crystal  symmetry  functional  average volume per atom [Å^3/atom]  observed
TaNbCo$_6$  P$\bar{6}$m2  PET-OMat-S (machine-learned potential)  12  -
YVO4  I41/amd  PET-OMAD-S (machine-learned potential)  13  volume 13.28 Å³/atom (diffraction)